| formula | symmetry | case | method | remark | result | experiment |
|---|---|---|---|---|---|---|
| β-Si3N4 | P63/m | (0001) surface, 4.4 Å film | MS2 | - | electron affinity 4.43 eV | Si3N4 (amorphous): electron affinity = 2.1 eV |
| (100)-oriented ordered In<sub>0.8</sub>Ga<sub>0.2</sub>Te surface | C2/m, monoclinic | film thickness 18.6 Å | DFT (PBEsol) | - | work function φ 4.36 eV | - |
| molybdenite (MoS<sub>2</sub>) | P6<sub>3</sub>/mmc, hexagonal | neutral molybdenum self-interstitial (Mo<sub>i</sub>), 24-atom simulation cell, S-rich chemical potentials | vdW-DF-cx | doubtful: it includes the strain energy of another functional's geometry | formation energy 5.66 eV | - |
| rutile-type SiO<sub>2</sub> | - | neutral interstitial fluorine (F<sub>i</sub>), 24-atom supercell | DFT (PBE) | - | calculated largest eigenvalue gap in the neighborhood of the Fermi level 3.376 eV; calculated ε(lowest unoccupied) − ε(highest occupied) 1.196 eV | undoped SiO2 (P42/mnm): optical gap = 8.75 eV (single crystal, 290 K, optical absorption threshold) |